Simulation summary

KLa2Mn2O7 (I4/mmm) | r2SCAN | density 5.91 g cm⁻³ | decomposition energy (negative if stable) 25 meV/atom | cohesive energy 5.70 eV per atom | DOS at the Fermi level 0.07 per eV per atom
AcP (Fm-3m) | r2SCAN | compression modulus 70 GPa
Cu3TaSe2S2 (Cmm2) | r2SCAN | compression modulus 41 GPa
rhombohedral CuSc₇In₆Se₁₄ (R3) | a learned potential, harmonic, on a structure that the potential relaxed and DFT didn't | wavenumber of the lowest-lying q = 0 optical phonon computed with an ML potential (negative for an unstable mode) 39 cm-1 | highest zone-centre mode wavenumber from an ML force field neglecting LO/TO splitting 287 cm-1 | lowest phonon frequency at cell-doubling wavevectors from a machine-learning potential (negative if imaginary) 29 cm-1 | most negative phonon frequency (MLIP, 0 if no imaginary modes) 0 cm-1 | maximum phonon frequency (machine-learning potential) 307 cm-1 | average vibrational frequency calculated with a machine-learned force field 132 cm-1
rhombohedral Rb₆SnI₈ (R-3) | HSE06 | theoretical min. direct gap 3.89 eV
tetragonal Si₃As₄ (I-42m) | r2SCAN+rVV10 | G 45 GPa | E 109 GPa
Rb4Mg3Hg3Te8 (I222) | r2SCAN+rVV10 | G 9 GPa | E 23 GPa
Hf4CN3 (R-3m), (01-18) surface | r2SCAN | E_surf 1.7 J/m2
monoclinic Pb₄Sn₂TaAsO₁₃ (C2), (111) surface plane | r2SCAN | E_surf 0.9 J/m2
orthorhombic Zn₃H₂Br₄ (Fdd2) | HSE06 | volume per atom 27 Å^3/atom
CrThAsO6 (P-31c), temperature: 300 | Boltzmann equation in r2SCAN+U (remark: without scattering by spins) | orientation-averaged phonon thermal conductivity at room temperature from r²SCAN+U Boltzmann transport calculations 10.03 W/(m·K) | lowest directional κL at room temperature (r²SCAN+U) 9.40 W/(m·K) | κ_lat anisotropy ratio (max/min) at room temperature from BTE calculations using r2SCAN with a Hubbard U correction 1.10
triclinic Ag₃Cu₃P₂S₈ (P1), (01-1) surface plane | r2SCAN | E_surf 0.2 J/m2
Zn2HfSe4 (I-4) | r2SCAN+rVV10 | theoretical band gap Eg 2.0 eV
Ag2Bi4O6(CO3) (Fmm2) | optB86b-vdW | density 8.47 g cm⁻³ | decomposition energy (negative if stable) 35 meV/atom
trigonal Na₃GaVO₄ (P3m1) | r2SCAN | second-largest principal plasma energy ħω_p as a fraction of the largest 0.90 | solar absorptivity of a planar surface 65 % | visible light transmission (VLT) at 10 nm film thickness 95 % | Q_LSP (−ε′/ε″) at 633 nm 0.00 | spectral reflectance at 633 nm 16 % | imaginary part of the interband dielectric function averaged over 800–2500 nm 2.5
AgAsSe2 (R-3) | r2SCAN+rVV10 | volume per atom 24 Å^3/atom [experimental value: AgAsSe2 (R-3m): volume 22.54 Å³/atom (diffraction)]